Calculated properties

CsTlRuBr₆ (cesium thallium ruthenium bromide) in P4/nmm, tetragonal was studied in N12, where its calculated band gap equals 0.00 eV.
Fe₇Pd₉ intermetallic in I4/mmm, tetragonal (ε_biax = +1% in the (110) plane) was studied in DFT (PBEsol) (remark: not the ground state), where its calculated band gap equals 0.00 eV.
Within MS-B86bl, Pb₂CdBr₆ (lead cadmium bromide) in P3̄1m, trigonal (-0.5% [112̄0] uniaxial strain) is found to have a calculated band gap of 3.17 eV.
Within hybrid DFT (HSE06), NiC₂N₂SeS in Cm, monoclinic (magnetic moments in a 120° spiral) is found to have a calculated band gap of 2.81 eV.
Within DFT (r2SCAN), CuNi₂InSb (copper nickel indium antimonide) in P3m1, trigonal is found to have a calculated band gap of 0.00 eV.
Within hybrid DFT (HSE06), Rh₂Au intermetallic in P3̄m1, trigonal is found to have a calculated band gap of 0.00 eV.
ZrO2 in P42/nmc was studied in hybrid DFT (HSE06), where its calculated band gap equals 5.74 eV. Experiment gives it a band gap of 5.8 eV (tetragonal).
Within rev-vdW-DF2, Se₂S in P2₁, monoclinic (remark: doubtful: it relaxed to a cell whose proportions differ from the given one's by over 8%) is found to have a calculated band gap of 1.32 eV.
Within DFT (LDA), C₁₆H₄Cl₄N₄ in P1̄, triclinic is found to have a calculated band gap of 1.60 eV.
Within HISS+SOC, Zr₅SSe₉ in P3m1, trigonal is found to have a calculated band gap of 1.13 eV.
Si₂₄H₅₆BiI₉N₄ in P1̄, triclinic was studied in DFT (r2SCAN), where its calculated band gap equals 2.34 eV.
α-CsReO4 in I41/amd was studied in HSE06@PBE, where its calculated band gap equals 5.85 eV.
Within hybrid DFT (HSE06), Mg2SiO4 in P-3m1 (-2.25% uniaxial strain along [1-100]) is found to have a calculated band gap of 6.69 eV. In experiments on unstrained Mg2SiO4 (forsterite, Pnma), the band gap is 8.7 eV (300 K, normal-incidence specular reflectance).
BF2 in P21/c (at 1 GPa) was studied in mBEEF, where its calculated band gap equals 5.50 eV.
Within HSE06+D3(BJ), V₂MoTe₆ (vanadium molybdenum telluride) in C2/m, monoclinic (-0.75% [100] uniaxial strain) is found to have a calculated band gap of 0.00 eV.
Within DFT (r2SCAN), ScMnPt2 in P4/mmm (-3.6% biaxial strain in the (001) plane, other dimensions held) is found to have a calculated band gap of 0.00 eV.
Within HSEsol, zircon (ZrSiO₄) (ε_biax = +2% in the (110) plane) is found to have a calculated band gap of 6.29 eV. Experimentally, unstrained ZrSiO4 (I41/amd) has a band gap of 7.1 eV (estimate from synchrotron-excited luminescence spectra).
Within r²SCAN+D3(BJ), C2H8IN in C2/m (at 1.5 GPa) is found to have a calculated band gap of 5.21 eV.
Within HSE12s, CaLiAs (calcium lithium arsenide) in P6̄m2, hexagonal is found to have a calculated band gap of 0.70 eV.
Within hybrid DFT (HSE06), LiAgHgSiS₄ in Pc, monoclinic (lattice parameters set to LiAgHgSiSe₄ values) is found to have a calculated band gap of 2.05 eV.
C₁₄H₂₄CoN₂O₁₅As₄ in C2/c, monoclinic was studied in TASK, where its calculated band gap equals 1.41 eV.
Pb₄H₆Cl₁₀Si₄ in P1̄, triclinic (-1.2% [100] uniaxial strain) was studied in DFT (LDA), where its calculated band gap equals 2.35 eV.
Within r²SCAN+D3(BJ)-ATM, V₄Si₂CN in P3̄m1, trigonal is found to have a calculated band gap of 0.00 eV.
Within DFT (r2SCAN), Ge3Si4C3 in R3m (+4.5% uniaxial strain along [11-20], other dimensions held) is found to have a calculated band gap of 0.00 eV.